Calculations on SiC3 in P-4m2 with rev-vdW-DF2 yield an elastic-constant Debye temperature T_D of 1461 K.

With PET-MAD-S 1.6 (machine-learned potential), we obtain for GeSn2N4 in P21/m an elastic-constant Debye temperature T_D of 369.4 K.

Calculations on MoCrSb4 in P2/m with PET-OMat-S (machine-learned potential) yield an elastic-constant Debye temperature T_D of 247.7 K.

With DFT-r2SCAN, we obtain for Sc5InN6 in P-3m1 an elastic-constant Debye temperature T_D of 786.2 K.

With DFT-PBEsol, we obtain for 2H-Si an elastic-constant Debye temperature T_D of 619.0 K. Experiment gives Si (cubic, Fd-3m) a Debye temperature of 645 K (single crystal).

With PET-MAD-S 1.6 (machine-learned potential), we obtain for Ga4PAs2Sb in Pm an elastic-constant Debye temperature T_D of 321.6 K.

Calculations on PbSi11 in Cm with GFN1-xTB (tight binding) yield an elastic-constant Debye temperature T_D of 401.7 K.

Calculations on Cd2BeSe3 in P3m1 with DFT-PBEsol yield an elastic-constant Debye temperature T_D of 214.5 K.

With DFT-PBEsol, we obtain for L12 Pd3Fe in Pm-3m an elastic-constant Debye temperature T_D of 368.3 K.

With PET-OMAD-S (machine-learned potential), we obtain for In2AlAs2Sb in Imm2 an elastic-constant Debye temperature T_D of 243.2 K.

Calculations on InGa3AlP5 in R3m with PET-OMat-S (machine-learned potential) yield an elastic-constant Debye temperature T_D of 398.2 K.

Calculations on In5AlN4P2 in Cm with PET-OMat-S (machine-learned potential) yield an elastic-constant Debye temperature T_D of 355.5 K.

Calculations on TiCo in Pm-3m with DFT-PBEsol (remark: doubtful) yield an elastic-constant Debye temperature T_D of 394.4 K. In experiments on it, the Debye temperature is 400 K (from elastic constants, quoted from Siethoff).

With PET-OMAD-S (machine-learned potential), we obtain for InAl2P2As in Imm2 an elastic-constant Debye temperature T_D of 360.2 K.

Calculations on AgLiS in Pnma with PET-OMAD-S (machine-learned potential) yield an elastic-constant Debye temperature T_D of 204.9 K.

With PET-OMAD-S (machine-learned potential), we obtain for MgZnO2 in R-3m an elastic-constant Debye temperature T_D of 635.0 K.

Calculations on L10 TiGa with DFT-r2SCAN yield an elastic-constant Debye temperature T_D of 469.0 K.

With DFT-PBE, we obtain for LuGa2AlO6 in R3 an elastic-constant Debye temperature T_D of 518.2 K.

Calculations on YAlN2 in P3m1 with optB88-vdW yield an elastic-constant Debye temperature T_D of 429.4 K.

With DFT-r2SCAN, we obtain for rock-salt NdS an elastic-constant Debye temperature T_D of 300.1 K.

Calculations on GeSi13 in Cm with Tersoff (force field) yield an elastic-constant Debye temperature T_D of 549.2 K.

Calculations on In4GaBAs6 in Cm with PET-OMAD-S (machine-learned potential) yield an elastic-constant Debye temperature T_D of 261.4 K.

With DFT-PBEsol, we obtain for CdZrO3 in R3c an elastic-constant Debye temperature T_D of 456.9 K.

With DFT-PBE, we obtain for L12 Ni3Ga (on the lattice of Ni3Si) an elastic-constant Debye temperature T_D of 476.5 K.